## SrTiF6 in P-31c
r²SCAN+U results
crystallographic density D_x: 3.17 g/cm³
E_compound − E_competing phases: 12 meV per atom

## RbMnCl4 in R-3, transition: Curie
r²SCAN+U+rVV10 fit to orders, Monte Carlo results
Curie point from a fit to magnetic orderings: 314 K

## SrPd2Cd in Pnma
r2SCAN results
cell volume per atom: 22.7 Å3/atom

## Dion–Jacobson CsBa2Nb3O10
HSE06 results
cell volume per atom: 15.6 Å3/atom
measured: volume 15.40 Å³/atom (diffraction)

## Heusler CuAuZn2 in Fm-3m, #225
PBE results
heat of formation: -0.15 eV per atom

## PbBr3 in Fm-3m, #225
HSE06 results
heat of formation: -0.54 eV per atom

## CsHg4As3 in P4/mmm
r2SCAN results
cell volume per atom: 28.4 Å3/atom

## LiMn4O5 in C2/m
r2SCAN results
cell volume per atom: 10.0 Å3/atom

## RbTlAlF5 in Pmmm, #47
r2SCAN results
magnetic moment: 0.00 μ_B/atom

## RbAgCdSe2 in I-4m2, #119
r²SCAN+rVV10 results
magnetic moment: 0.00 μ_B/atom

## NaVWCl6 in P312, #149
r²SCAN+U results
largest atom-resolved magnetic moment: 2.52 μB
magnetization: 0.30 T

## GdNi in Cmcm, #63
r2SCAN results
crystallographic density D_x: 8.81 g/cm³
E_compound − E_competing phases: -26 meV per atom
cohesion energy: 4.65 eV per atom
D(E_F): 0.69 per eV per atom
measured: density 8705 kg/m³ (CrB type, polycrystal)